Computed values

Cd2Mg2Se3Te (space group No. 8) was studied in PBE, where its lowest optical phonon at the zone centre (negative if imaginary) equals 35.39 cm⁻¹.

Within LDA, InCuAgPd3 (space group No. 156) is found to have a density of states within about 0.2 eV of the Fermi level of 0.349 states/eV per atom.

gamma-nickel was studied in PBEsol, where its bulk modulus equals 227 GPa. When Ni (Fm-3m) is measured, the bulk modulus is 187.6 GPa (0 K).

Within PBE+U, Au4Ni2Eu (space group No. 15) is found to have a volume of 18.1 Å³/atom.

Within PET-MAD-S 1.6+D3(BJ) (machine-learned potential), body-centered tetragonal zinc(II) oxide is found to have an elastic Debye temperature of 356.6 K. Experimentally, ZnO (P63mc) has a Debye temperature of 416 K.

Within PBEsol, HfSrSb2Se2 (space group No. 99) is found to have a formation energy of -0.95 eV/atom.

Zn2PdPt (space group No. 47) was studied in PET-OMAD-S (machine-learned potential), where its bulk modulus equals 168 GPa.

Within PBE, ScGa3O6 (space group No. 146) is found to have a bulk modulus of 187 GPa.

GaFe2O4 (space group No. 74) (biaxially strained by -1.2% in the (001) plane) was studied in MACE-MPA-0 (machine-learned potential), where its energy relative to the unstrained cell equals 1.351 meV/atom and its mean in-plane stress, positive in tension equals -1.620 GPa.

PdPtSi (space group No. 119) was studied in WC (remark: doubtful: it includes the strain energy of another functional's geometry), where its formation energy equals -0.71 eV/atom.

L10 RhTi (biaxially strained by +3.6% in the (001) plane) was studied in PBE, where its density of states within about 0.2 eV of the Fermi level equals 1.365 states/eV per atom, its mean Fermi velocity equals 3.379 10⁵ m/s, its energy relative to the unstrained cell equals 11.28 meV/atom and its mean in-plane stress, positive in tension equals 2.280 GPa.

ZnCu4 (space group No. 187) (under +3.6% shear between [0001] and [11-20]) was studied in vdW-DF-cx, where its calculated band gap equals 0.00 eV.

Within revPBE, HgMg3 (space group No. 221) is found to have a density of states within about 0.2 eV of the Fermi level of 0.387 states/eV per atom and a mean Fermi velocity of 10.53 10⁵ m/s.

Within PBE, MnSbSe2I (space group No. 12) (biaxially strained by +4.5% in the (001) plane) is found to have a volume of 29.6 Å³/atom. When unstrained MnSbSe2I (C2/m) is measured, the volume is 27.15 Å³/atom (153 K, diffraction).

Within r²SCAN, a sheet of SnGeS2Se2 is found to have a calculated band gap of 0.54 eV.

NiPtFe6 (space group No. 123) ([100] axis strained uniaxially by -1.5%) was studied in SevenNet-0 (machine-learned potential), where its volume equals 12.3 Å³/atom.

NiTi3Si4 (space group No. 6) was studied in LDA, where its density of states within about 0.2 eV of the Fermi level equals 0.492 states/eV per atom.

Within PBE, Hg (space group R-3m) is found to have a density of 11.28 g/cm³. When Hg (solid, R-3m) is measured, the density is 14.19 g/cm³ (frozen solid).

Within HSE03, SiGe (space group No. 44) is found to have a calculated band gap of 0.77 eV. When Si0.5Ge0.5 (alloy, amorphous) is measured, the optical gap is 1.43 eV (film, hydrogenated a-Si,Ge:H, about 50 at.% Ge, magnetron sputtered, Tauc plot).

Within r²SCAN, Mn2PCl (space group No. 156) (ferromagnetic configuration) is found to have a density of states within about 0.2 eV of the Fermi level of 0.385 states/eV per atom, a mean Fermi velocity of 3.070 10⁵ m/s, a spin polarisation near the Fermi level of -52.77 % and a largest spin moment on one atom of 3.796 μB.

Within HSE06, tetragonal calcium titanium oxide (space group No. 140) (at the lattice parameters of SrTiO3) is found to have a calculated band gap of 3.65 eV. In experiments on unstrained CaTiO3 (Pnma), the band gap is 3.4 eV (ceramic, approximate).

Within PET-OMat-S (machine-learned potential), BaPbSn2Se6 (space group P4/mmm) is found to have a volume of 30.2 Å³/atom.

Mo3W2Ta (space group No. 6) ([100] axis strained uniaxially by -0.75%) was studied in PBE, where its density of states within about 0.2 eV of the Fermi level equals 0.449 states/eV per atom.

TaTi (space group No. 65) was studied in SevenNet-l3i5 (machine-learned potential), where its volume equals 17.6 Å³/atom.

Within PBEsol, CaBaNI (space group No. 25) is found to have a formation energy of -1.06 eV/atom.

Within WC, a 2D form of cadmium(II) iodide (under an in-plane biaxial strain of +1.5%) is found to have an ionization potential of 6.37 eV.

Co2OS (space group No. 156) was studied in PBE, where its magnetic moment equals 0.52 μB/atom.

Zr2SrPbO6 (space group No. 38) (at the lattice parameters of BaSrZr2O6) was studied in vdW-DF2, where its hole mass (harmonic mean over directions) equals 1.553 m_e.

Within r²SCAN, NbTi3Si2Ge2 (space group Pmm2) (+0.8% biaxial strain in the (001) plane) is found to have a calculated band gap of 0.00 eV.

HZO (space group No. 88) (biaxially strained by +3% in the (001) plane) was studied in PBEsol, where its volume equals 11.5 Å³/atom.

Nb2TiN3 (space group No. 71) was studied in PBE, where its longest distance from Nb to its first shell of neighbours equals 2.227 Å.

Within PBE+D3(BJ), Ga2TeSe (space group No. 164) is found to have a volume of 27.2 Å³/atom.